{"formula": "LaAuSn", "sg": "P63mc, #186", "case": "+1% biaxial strain in the (0001) plane", "xc": "r²SCAN", "volume [Å³/atom]": 26.5}
{"formula": "ZrTi2Ni3Si3", "sg": "P3m1, #156", "case": "-1.5% biaxial strain in the (0001) plane", "xc": "r²SCAN", "volume [Å³/atom]": 14.6}
{"formula": "Ga3SbN3As", "sg": "P3m1, #156", "xc": "r²SCAN", "volume [Å³/atom]": 15.9}
{"formula": "PdZnF6", "sg": "R-3, #148", "xc": "DFT-LDA", "volume [Å³/atom]": 11.3, "experiment": "volume = 12.10 Å³/atom (diffraction)"}
{"formula": "LaFeSi2", "sg": "C2/m, #12", "xc": "MS0", "volume [Å³/atom]": 17.9}
{"formula": "CdZnSSe", "sg": "Pmm2, #25", "xc": "optB86b-vdW", "volume [Å³/atom]": 24.1}
{"formula": "K3NaN4Br2", "sg": "Cm, #8", "xc": "PET-MAD-S 1.6 (machine-learned potential)", "volume [Å³/atom]": 23.9}
{"formula": "PVO4", "sg": "I41/amd, #141", "xc": "GGA-PBEsol", "volume [Å³/atom]": 9.7, "experiment": "PVO4 (Cmcm): volume = 10.65 Å³/atom (diffraction)"}
{"formula": "HgSc2SeTe3", "sg": "P1, #1", "xc": "GGA-PBEsol", "volume [Å³/atom]": 33.2}
{"formula": "Cd3BeS3Te", "sg": "R3m, #160", "xc": "r2SCAN+rVV10", "volume [Å³/atom]": 24.0}
{"formula": "FeCd2Ag", "sg": "P4/mmm, #123", "case": "+3% biaxial strain in the (001) plane", "xc": "MACE-MPA-0 (machine-learned potential)", "volume [Å³/atom]": 18.2}
{"formula": "dhcp Pd", "xc": "LDA+SOC", "volume [Å³/atom]": 14.2, "experiment": "Pd (Fm-3m): volume = 14.71 Å³/atom (diffraction)"}
{"formula": "Mg3BN3", "sg": "P4/mmm", "case": "+2.4% uniaxial strain along [001]", "xc": "GGA-PBEsol", "volume [Å³/atom]": 10.8, "experiment": "unstrained Mg3BN3 (P63/mmc): volume = 12.46 Å³/atom (diffraction)"}
{"formula": "ZnV4GaC2", "sg": "P-6m2, #187", "xc": "HSE", "volume [Å³/atom]": 11.7}
{"formula": "LaRh2Si2N", "sg": "I4/mmm, #139", "case": "+3% biaxial strain in the (100) plane", "xc": "OFR2", "volume [Å³/atom]": 16.2}
{"formula": "MgZnS2", "sg": "Pmc21", "xc": "r²SCAN", "volume [Å³/atom]": 21.1}
{"formula": "CaSnN2", "sg": "I-42d, #122", "xc": "GGA-PBEsol", "volume [Å³/atom]": 15.5}
{"formula": "Ca4Se2BrCl3", "sg": "Cm, #8", "xc": "r2SCAN+SOC", "volume [Å³/atom]": 28.6}
{"formula": "V2NbMoC3", "sg": "R3m, #160", "xc": "SG4", "volume [Å³/atom]": 10.6}
{"formula": "Tl2ZrCl4IBr", "sg": "Cm, #8", "xc": "PET-OMAD-S (machine-learned potential)", "volume [Å³/atom]": 30.5}
{"formula": "Ta5V", "sg": "P4/mmm, #123", "xc": "r2SCAN+rVV10", "volume [Å³/atom]": 17.1}
{"formula": "Tl2MgSiS4", "sg": "I-42m, #121", "xc": "PET-OMAD-S (machine-learned potential)", "volume [Å³/atom]": 23.1}
{"formula": "MgAgAs-type ScAuSn", "case": "at 8 GPa", "xc": "MACE-MPA-0 (machine-learned potential)", "volume [Å³/atom]": 21.4, "experiment": "ScAuSn (F-43m) at ambient pressure: volume = 22.04 Å³/atom (diffraction)"}
{"formula": "ZnIn3AsS4", "sg": "P1, #1", "xc": "HISS", "volume [Å³/atom]": 25.6}